PBEsol+SOC gives an atomically thin sheet of Mn2S6Ta in C2/m (1 layer) a work function of 5.48 eV.
PBEsol predicts that the Se_Sb defect in CaCuSb in P6_3/mmc (1 in 8) has a density of states within about 0.4 eV of the Fermi level of 0.347 states/eV per atom.
r2SCAN predicts that the neutral Ta_Ga defect in GaPt6Ta in P4/mmm (32-atom cell) has a mean outward shift of the defect site's first shell of neighbours of -0.027 Å and a largest shift of a host atom of 0.029 Å.
r2SCAN+rVV10 gives the Pt_Pd defect in NiPdSr6 in P-31c (1 in 4) a largest spin moment on one atom of 0.163 μB.
LDA predicts that Au4SnY(110) surface in P4/mmm (10.3 Å film) has a density of states within about 0.2 eV of the Fermi level of 0.360 states/eV per atom.
PBEsol gives CaCd2O4Sn in Pmm2 an electron effective mass of 0.53 electron masses.
MACE-MPA-0 (machine-learned potential) gives AuBe5-type Pt5U a formation energy of -0.54 eV per atom.
r2SCAN predicts that ordered Zn0.5Cd1.5GePbAs4 in C2 has a density of states within about 0.4 eV of the Fermi level of 0.178 states/eV per atom and an energy of mixing from Zn2GePbAs4 and Cd2GePbAs4 in the I-42m structure of 4.206 meV/atom.
PBEsol gives the neutral Cu_Pt defect (next to 2 Cu and 10 Pt) in L13 CuPt3 (32-atom cell) a density of states within about 0.4 eV of the Fermi level of 0.950 states/eV per atom.
HSE06 predicts that Pb4Se5Sr in Immm has a calculated smallest direct gap of 1.418 eV.
PBEsol gives europium(II) iodide in Pbca a lattice constant a of 7.702 Å, a lattice constant b of 14.76 Å and a lattice constant c of 8.077 Å. As measured, it has a = 7.83 Å (X-ray diffraction, on the paper's own axes).
r2SCAN+D3(BJ) predicts that the neutral V_As defect (6-fold site) in As4CaPd6 in P-6m2 (33-atom cell) has a density of states within about 0.4 eV of the Fermi level of 0.516 states/eV per atom.
LDA predicts that PtPu2(001) surface in Pnma (9.2 Å film) has a magnetic moment of 3.83 μB per atom.
PBEsol gives the Cu_V defect in B2 RuV in Pm-3m (6.25% Cu) a density of states within about 0.4 eV of the Fermi level of 1.281 states/eV per atom.
PBEsol predicts that CrO6OsTl(11-20) surface in P312 (7.6 Å film) has a largest spin moment on one atom of 1.150 μB.
HSE06 predicts that La2O6PtZn(11-20) surface in R-3 (5.7 Å film) has an electron affinity of 4.35 eV.
rVV10 predicts that the (010) surface of Cs2BaCd2O4 in C2/m (5.9 Å film) has an ionization energy of 3.78 eV.
SCAN+rVV10 gives ClO2SbSr in P2_1/m a hole mass (harmonic mean over directions) of 1.414 m_e.
PBEsol gives PtSbSe(11-20) surface in P3m1 (3.9 Å film) (remark: doubtful) a density of states within about 0.2 eV of the Fermi level of 0.623 states/eV per atom.
HSE06 predicts that FePt2Ta(100) surface in I4/mmm (5.7 Å film) has a magnetic moment of 0.80 μB per atom.
r2SCAN predicts that MgRh5Zr4(101) surface in P4/mmm (12.7 Å film) has a surface energy of 2.12 J/m².
optB88-vdW predicts that the Cd_Ge defect in Cr3Ge in Pm-3n (1 in 8) (remark: doubtful: it includes the strain energy of another functional's geometry) has a substitution energy of 2.77 eV.
HSE06 gives Al2GaN2P(11-20) surface in P3m1 (8.3 Å film) a calculated band gap of 1.36 eV.
PET-OMat-S (machine-learned potential) gives AgAu3(11-20) surface in P-6m2 (5.7 Å film) a surface energy of 0.81 J/m².
PBEsol+D3(BJ) gives the neutral Mg_i defect in AuMg2 in Pnma (24-atom cell) a density of states within about 0.4 eV of the Fermi level of 0.308 states/eV per atom.
r2SCAN gives chromium disilicide in Fddd a volume of 11.6 Å³ per atom. Experiment gives CrSi2 (P6422) a volume of 12.02 Å³/atom (diffraction).
PBEsol gives the Si_C defect in CNTi3Zn in P-3m1 (1 in 8) a density of states within about 0.4 eV of the Fermi level of 0.481 states/eV per atom.
PBEsol gives the (100) surface of YPt2Cu in I4/mmm (4.1 Å film) a surface energy of 1.66 J/m².
r2SCAN gives Pt3Rh(111) surface in Pm-3m (4.5 Å film) (remark: doubtful) a density of states within about 0.2 eV of the Fermi level of 2.032 states/eV per atom.
r2SCAN gives a (110) film of AuSn (about 15 Å thick) a density of states within about 0.2 eV of the Fermi level of 0.397 states/eV per atom.
LDA predicts that an atomically thin sheet of S6SnTiZr in R3 (1 layer) (remark: doubtful) has an electron affinity of 6.25 eV.
PBEsol predicts that As substituting for N in SrNiSiN in P4/nmm (1 in 8) has a substitution energy of 2.27 eV.